{"formula": "GeSnSiN4", "sg": "No. 8", "xc": "PW91", "remark": "doubtful: it includes the strain energy of another functional's geometry", "E_f [eV/atom]": -0.2}
{"formula": "ordered InP0.5As0.5", "sg": "No. 156", "xc": "PET-OMat-S (machine-learned potential)", "atomic volume [Å³ per atom]": 28}
{"formula": "MgPbO2", "sg": "No. 99", "case": "free-standing 2D crystal, 2 monolayers", "xc": "PBE+D3(BJ)", "remark": "doubtful", "E_vac − E_VBM [eV]": 4.3}
{"formula": "SiSn", "sg": "P3m1", "case": "(11-20) surface, 6.4 Å film, hydrogen-capped", "xc": "SevenNet-0 (machine-learned potential)", "γ (relative to bulk and molecular H2) [J/m^2]": 0.092}
{"formula": "ZrTaS4", "sg": "No. 10", "xc": "PBE+D3(BJ)", "E_f [eV/atom]": -1.4}
{"formula": "TlInP2", "sg": "No. 160", "xc": "GGA-PBE", "remark": "doubtful", "shear modulus (VRH average) [GPa]": 26.88, "polycrystalline Young's modulus (Hill) [GPa]": 68.87, "elastic stiffness constant C11 [GPa]": 94.32, "elastic stiffness constant C12 [GPa]": 35.83, "elastic stiffness constant C13 [GPa]": 27.43, "elastic stiffness constant C33 [GPa]": 102.0}
{"formula": "rutile HfO2", "case": "(001) slab, 9.6 Å slab", "xc": "HSE06@PBE", "computed minimum direct band gap [eV]": 5.600, "measured": "bulk HfO2 (monoclinic, P21/c): smallest direct gap 5.61 eV (powder, 300 K, diffuse reflectance)"}
{"formula": "Mn2Pt2SnSb", "sg": "No. 160", "case": "chromium on the manganese site (Cr_Mn) (site 1 of 2), 12.5% Cr-doped", "xc": "GGA-PBEsol", "cell parameter a [Å]": 4.325, "c lattice constant [Å]": 21.21, "average distance from the dopant site to its 4 nearest neighbors [Å]": 2.654, "relative variation of the volume per atom [%]": -0.059}
{"formula": "ordered Zr0.5Ti0.5N", "sg": "No. 187", "case": "tantalum on the zirconium site (Ta_Zr), 25% Ta-doped", "xc": "WC", "density of states within about 0.4 eV of the Fermi energy [states/eV per atom]": 0.369}
{"formula": "InGaSeTe", "sg": "No. 156", "case": "free-standing 2D crystal, 3 monolayers", "xc": "PBE+D3(BJ)", "computed minimum direct band gap [eV]": 0.305}
{"formula": "trigonal Ge2Sb2Te5", "case": "neutral vacancy on the antimony sublattice (V_Sb), supercell size: 36 atoms", "xc": "rVV10", "avg. 1NN radial relaxation around the defect (+ outward, − inward) [Å]": -0.037, "largest atomic shift in the host crystal [Å]": 0.279}
{"formula": "MgCdSn2O6", "sg": "No. 146", "case": "neutral vacancy on the tin sublattice (V_Sn) (site 2 of 2), 40-atom cell, chemical potentials of the pure elements", "xc": "r²SCAN", "remark": "doubtful: it includes the strain energy of another functional's geometry", "E_f [eV]": 11.6}
{"formula": "Ca2Ag7", "sg": "No. 63", "case": "(001) slab, 7.1 Å slab", "xc": "GGA-PBE", "electron work function [eV]": 4.0}
{"formula": "4H-SnS2", "case": "free-standing 2D crystal, 1 monolayer", "xc": "DFT-LDA", "computed minimum direct band gap [eV]": 1.667, "measured": "bulk SnS2 (CdI2 type, P-3m1): smallest direct gap 2.88 eV (single crystal, forbidden direct transitions, optical absorption)"}
{"formula": "RhCuAl4", "sg": "I422", "case": "(100) surface, 6.0 Å film", "xc": "r²SCAN", "remark": "doubtful", "density of states within about 0.2 eV of the Fermi energy [states/eV per atom]": 0.375}
{"formula": "Li3Zn", "sg": "No. 225", "xc": "optB88-vdW", "density of states within about 0.4 eV of the Fermi energy [states/eV per atom]": 0.428}
{"formula": "BiNbS2Se2", "sg": "No. 6", "xc": "PET-OMat-S+D3(BJ) (machine-learned potential)", "E_f [eV/atom]": -0.6}
{"formula": "MoB4", "sg": "Immm", "case": "Zn replacing B, 1 of 20 replaced", "xc": "r²SCAN", "remark": "doubtful: it includes the strain energy of another functional's geometry", "ΔE_sub [eV]": 2.1}
{"formula": "Ru2Rh", "sg": "No. 63", "xc": "GGA-PBE", "density of states within about 0.2 eV of the Fermi energy [states/eV per atom]": 0.830}
{"formula": "GeSi3C3Sn", "sg": "No. 156", "case": "neutral vacancy on the silicon sublattice (V_Si) (site 1 of 3), supercell size: 32 atoms", "xc": "GGA-PBEsol", "density of states within about 0.4 eV of the Fermi energy [states/eV per atom]": 0.170}
{"formula": "Sn3GeS7Se", "sg": "No. 156", "xc": "HSE", "remark": "doubtful: it includes the strain energy of another functional's geometry", "ΔE_mix vs. P3m1 Sn4S7Se and P3m1 Ge4S7Se [meV/atom]": 24.87}
{"formula": "SrPbHfTiO6", "sg": "No. 82", "xc": "PBE0", "computed band gap Eg [eV]": 4.6}
{"formula": "rutile GeO2", "sg": "No. 136", "case": "(100) slab, 8.9 Å slab", "xc": "HSE03", "computed minimum direct band gap [eV]": 3.777, "measured": "bulk GeO2 (rutile, P42/mnm): band gap 4.68 eV (10 K, optical absorption)"}
{"formula": "Y2CH2", "sg": "P-3m1", "case": "(11-20) surface, 3.6 Å film", "xc": "GGA-PBEsol", "E_vac − E_VBM [eV]": 2.6}
{"formula": "AgCuAl2", "sg": "R3m", "case": "(11-20) surface, 7.2 Å film", "xc": "r²SCAN", "remark": "doubtful: it includes the strain energy of another functional's geometry", "surface energy γ [J/m^2]": 1.1}
{"formula": "Hf2CN", "sg": "No. 166", "case": "neutral vacancy on the carbon sublattice (V_C), 32-atom cell, chemical potentials of the pure elements", "xc": "r²SCAN", "remark": "doubtful: it includes the strain energy of another functional's geometry", "E_f [eV]": 2.2}
{"formula": "CdMg3ZnO5", "sg": "No. 8", "xc": "PBE+D4", "remark": "doubtful", "mh* (harmonic average over directions) [m0]": 2.101}
{"formula": "TiWNi4", "sg": "C2/m", "case": "(100) surface, 15.4 Å film", "xc": "GGA-PBEsol", "electron work function [eV]": 5.0}
{"formula": "GaAlNP", "sg": "No. 156", "xc": "GGA-PBE", "remark": "doubtful", "elastic stiffness constant C44 [GPa]": 52.32, "isotropic Poisson ratio (VRH)": 0.286, "Vickers hardness predicted by an empirical model [GPa]": 8.259, "polycrystalline longitudinal sound velocity [km s⁻¹]": 6.928, "transverse acoustic velocity vT in polycrystalline form [km s⁻¹]": 3.791, "ΘD (elastic) [K]": 505.2}
{"formula": "Bi2Sb2S3Te3", "sg": "Cm", "case": "sheet, 1 layer", "xc": "PBE+D3(BJ)", "conduction band minimum below the vacuum level [eV]": 4.6}
{"formula": "bromellite (BeO)", "case": "(11-20) slab, 8.1 Å slab", "xc": "PW91", "conduction band minimum below the vacuum level [eV]": 1.4, "measured": "BeO (P63mc): electron affinity 1.5 eV"}
{"formula": "Ni4CuAgTe8", "sg": "F-43m", "xc": "MACE-MPA-0 (machine-learned potential)", "shear modulus (VRH average) [GPa]": 15.76, "polycrystalline Young's modulus (Hill) [GPa]": 43.49, "frequency of the highest optical mode at Γ in the computed cell [cm⁻¹]": 216.3, "ΔE_mix vs. Fd-3m Ni2AgTe4 and Fd-3m Ni2CuTe4 [meV/atom]": 5.380, "isotropic Poisson ratio (VRH)": 0.380, "polycrystalline longitudinal sound velocity [km s⁻¹]": 3.373}